DFT-r2SCAN gives TiVO4 (P2_12_12_1) a cell volume per atom of 10.5 Å^3/atom.
DFT-PBEsol predicts that UCoSn(10-10) surface (P-62m) (film thickness 6.0 Å) has an E_vac − EF of 3.27 eV.
PET-OMat-S (machine-learned potential) predicts that Nb2Mn3Ge (P63/mmc) has a bulk modulus of 146 GPa.
SevenNet-0 (machine-learned potential) gives SrLaPd2As2 (P-3m1) a heat of formation of -1.13 eV per atom.
DFT-HSE06 gives RbCrCl3(110) surface (C2/c) (film thickness 12.0 Å) (remark: not the ground state) a maximum local spin moment of 3.608 μB.
HSE12s predicts that FrMnBr3(10-10) surface (P6_3/mmc) (film thickness 13.2 Å) (remark: not the ground state; doubtful: it includes the strain energy of another functional's geometry) has a surface formation energy of 0.08 J/m^2.
DFT-r2SCAN gives a (10-10) film of MgSc2SnO6 (film thickness ~9 Å, plane indexed on the ordered lattice, Al replacing the outermost Sc atoms) an ionisation energy of 6.06 eV.
DFT-PBEsol predicts that a lead atom occupying a gallium lattice site in ScAg2GaS4 (I-4) (substituted fraction x = 1/5) has a computed maximum gap around the Fermi energy of 1.224 eV and a computed energy separation between the highest filled and lowest empty states of 0.000 eV.
DFT-r2SCAN predicts that a neutral cadmium self-interstitial in Cd2SSe (I4_1/amd) (pure-element reservoirs, 32-atom supercell) has an E_f of 2.04 eV.
r2SCANh predicts that Ca2FePbO6 (P2_1/c) (remark: not the ground state) has a computed maximum gap around the Fermi energy of 1.197 eV, a computed energy separation between the highest filled and lowest empty states of 1.197 eV and a maximum local spin moment of 3.488 μB.
DFT-HSE06 gives a (001)-oriented surface of Ag2TeO3 (silver tellurite) (P2_1/c) (film thickness 10.8 Å) a computed min. direct gap of 3.376 eV.
DFT-HSE06 gives a silver atom occupying a zinc lattice site in wurtzite zinc sulfide (substituted fraction x = 1/18) a computed maximum gap around the Fermi energy of 2.747 eV and a maximum local spin moment of 0.145 μB. Experimentally, undoped ZnS (P63mc) has a band gap of 3.87 eV.
r2SCAN+rVV10 predicts that a zirconium atom occupying a scandium lattice site in Sc2RuBi (P4/mmm) (substituted fraction x = 1/16) has a DOS within ~0.4 eV of EF of 0.391 states/eV per atom.
r2SCAN+rVV10 gives a platinum atom occupying a nickel lattice site in HfNbNiGe2 (C2/m) (substituted fraction x = 1/6) a DOS within ~0.4 eV of EF of 0.464 states/eV per atom.
SOGGA predicts that SrPuO4 (R-3m) (remark: doubtful) has a DOS within ~0.4 eV of EF of 0.637 states/eV per atom and a near-EF spin polarization of 100 %.
DFT-PBEsol predicts that KAg2VO4 (I-42m) has a heat of formation of -1.47 eV per atom.
PET-OMAD-S (machine-learned potential) predicts that Hg2Zn3Te5 (R3m) has an isotropic shear modulus μ (Hill approximation) of 16.56 GPa, a VRH Young's modulus of 44.28 GPa, a single-crystal elastic constant C11 of 69.86 GPa, a single-crystal elastic constant C12 of 32.69 GPa, a single-crystal elastic constant C13 of 30.61 GPa and a single-crystal elastic constant C33 of 79.24 GPa.
DFT-HSE06 predicts that WTi3Mo2C6(100) surface (C2/m) (film thickness 4.6 Å) has an E_vac − EF of 4.10 eV.
WC gives a neutral In vacancy (next to 1 In, 2 S and 1 Se) in a sheet of In2SeS (32-atom cell) a computed maximum gap around the Fermi energy of 1.458 eV and a computed energy separation between the highest filled and lowest empty states of 0.000 eV.
DFT (LDA) gives Ga substituting for As in Ba2Au2SnAs (P-6m2) (1 in 4) a DOS within ~0.4 eV of EF of 0.569 states/eV per atom.
DFT (LDA) gives a sulfur atom occupying a chlorine lattice site in Cs2OsO2Cl4 (I4/mmm) (dopant: S, 25%) a computed energy separation between the highest filled and lowest empty states of 0.237 eV.
DFT-PBEsol predicts that a neutral aluminum-on-arsenic antisite defect (site 4 of 4) in GaAl3As4 (P3m1) (pure-element reservoirs, 32-atom supercell) (remark: doubtful) has an E_f of 3.29 eV.
DFT-PBEsol predicts that Ni substituting for Hg in β-HgS (F-43m) (1 in 16) has an energy of substitution of 0.44 eV.
DFT-r2SCAN gives In substituting for Ge in V7Ge (Pm-3) (1 in 4) a DOS within ~0.4 eV of EF of 1.027 states/eV per atom.